Calculated properties

[r²SCAN] SnSiC2 (space group P3m1): electron effective mass = 0.41 m_0
[PBE] In2GaAl4P7 (space group Imm2), (001)-plane biaxial strain: -0.5% (remark: doubtful): electron effective mass = 0.35 m_0
[r²SCAN] LaTa3O9 (space group C2/m), +1% uniaxial strain parallel to [010] (remark: doubtful): electron effective mass = 0.49 m_0
[PBE] SnC2O6 (space group C222): electron effective mass = 0.64 m_0
[PBEsol] RbCdBr3 (rubidium cadmium tribromide) (space group Pm-3m): electron effective mass = 0.15 m_0
[PBE] Ga3Al3As5Sb (space group Cm), +2% biaxial strain in the (001) plane, other dimensions held (remark: doubtful: the gap is so narrow that the bands may be inverted): electron effective mass = 0.03 m_0
[PBEsol] MgSeO4 (magnesium selenate) (space group Cmcm): electron effective mass = 0.49 m_0
[PBEsol] cuprite (red copper oxide), (110)-plane biaxial strain: +2.4%: electron effective mass = 1.05 m_0; vs experimental value: unstrained Cu2O (cuprite, Pn-3m): electron mass 0.99 m_e
[AM05] cubic AlBiO3, under 10 GPa pressure: electron effective mass = 0.19 m_0
[rev-vdW-DF2] GeF2 (germanium(II) fluoride) (space group P212121): electron effective mass = 1.22 m_0
[PBE] defect chalcopyrite mercury indium selenide: electron effective mass = 0.09 m_0
[optB88-vdW] In2GaAl3P6 (space group P-4m2) (remark: doubtful): electron effective mass = 0.31 m_0
[rev-vdW-DF2] GeSi3O8 (space group Cmmm), +1.6% biaxial strain in the (001) plane: electron effective mass = 0.40 m_0
[PBEsol+D3(BJ)] CdHg3Cl8 (space group P-42m): electron effective mass = 0.33 m_0
[optB88-vdW] Sr2HfZrO6 (space group Pmm2) (remark: doubtful): electron effective mass = 0.51 m_0
[PBE] La4N2S3 (space group Pnnm): electron effective mass = 0.94 m_0
[LDA] Sc3InGa2N6 (space group C2): electron effective mass = 0.52 m_0
[PBEsol] GaS (gallium monosulfide), atomically thin sheet: electron effective mass = 0.32 m_0
[mBJ] Cd4S3Te (space group Cm): electron effective mass = 0.23 m_0
[MS2] LiCuIn2Se4 (space group I-4), (001)-plane biaxial strain: -0.5%: electron effective mass = 0.12 m_0
[PBE] cubic Rb2KInF6, (001)-plane biaxial strain: +2.4%: electron effective mass = 0.57 m_0
[r²SCAN] Al3As2Sb (space group P3m1), (10-10)-plane biaxial strain: +0.5% (remark: doubtful): electron effective mass = 0.34 m_0
[vdW-DF] BaPbZr2O6 (space group Pmm2), (001)-plane biaxial strain: -3% (remark: doubtful): electron effective mass = 1.37 m_0
[r²SCAN] LuTaO4 (lutetium orthotantalate) (space group I41md): electron effective mass = 2.58 m_0